{"compound": "ordered ZnS0.6Te0.4", "space_group": "Imm2, No. 44", "method": "BEEF-vdW", "volume [Å³/atom]": 24.0}
{"compound": "CdSnTeO6", "space_group": "P312, No. 149", "method": "DFT-HSE06", "volume [Å³/atom]": 13.0}
{"compound": "MgZn3S2Te2", "space_group": "C2, No. 5", "method": "DFT-PBEsol", "volume [Å³/atom]": 24.2}
{"compound": "Y2Zr3Zn2", "space_group": "R3m, No. 160", "method": "DFT-PBEsol", "volume [Å³/atom]": 22.0}
{"compound": "KTlI2", "space_group": "R3m, No. 160", "method": "DFT-r2SCAN", "volume [Å³/atom]": 44.7}
{"compound": "SrGa2B2O7", "space_group": "R32, No. 155", "experiment": "SrGa2B2O7 (Cmcm): volume 11.67 Å³/atom (diffraction)", "method": "MACE-MPA-0 (machine-learned potential)", "volume [Å³/atom]": 15.1}
{"compound": "BiMoN3", "space_group": "Cmcm, No. 63", "system": "biaxially strained by -3% in the (001) plane", "method": "DFT-PBEsol", "volume [Å³/atom]": 13.6}
{"compound": "LaPdCuZn", "space_group": "R3m, No. 160", "system": "biaxially strained by -3.6% in the (11-20) plane", "method": "optB88-vdW", "volume [Å³/atom]": 19.8}
{"compound": "ordered Zr0.5Ti0.5", "space_group": "P-6m2, No. 187", "system": "superlattice, 3/3 stacking", "method": "DFT-PBEsol", "volume [Å³/atom]": 19.6}
{"compound": "ordered Ga0.5Al0.5As", "space_group": "P3m1, No. 156", "method": "DFT (LDA)", "volume [Å³/atom]": 22.2}
{"compound": "RbGaGeBr2Cl4", "space_group": "C2, No. 5", "method": "MACE-MPA-0 (machine-learned potential)", "volume [Å³/atom]": 34.0}
{"compound": "Ir2PdGa3", "space_group": "P4/mmm", "method": "DFT-HSE06", "volume [Å³/atom]": 14.1}
{"compound": "Zr3BC3", "space_group": "P4/mmm, No. 123", "method": "HISS", "volume [Å³/atom]": 12.2}
{"compound": "InGaB2N4", "space_group": "R3m, No. 160", "method": "PET-MAD-S 1.6 (machine-learned potential)", "volume [Å³/atom]": 9.5}
{"compound": "rhombohedral BaTiO3", "system": "biaxially strained by +3% in the (10-10) plane", "experiment": "unstrained BaTiO3 (R3m): volume 12.84 Å³/atom (diffraction)", "method": "mBEEF", "volume [Å³/atom]": 13.7}
{"compound": "TiAuInGa", "space_group": "Pmmm, No. 47", "method": "PET-MAD-S 1.6 (machine-learned potential)", "volume [Å³/atom]": 17.6}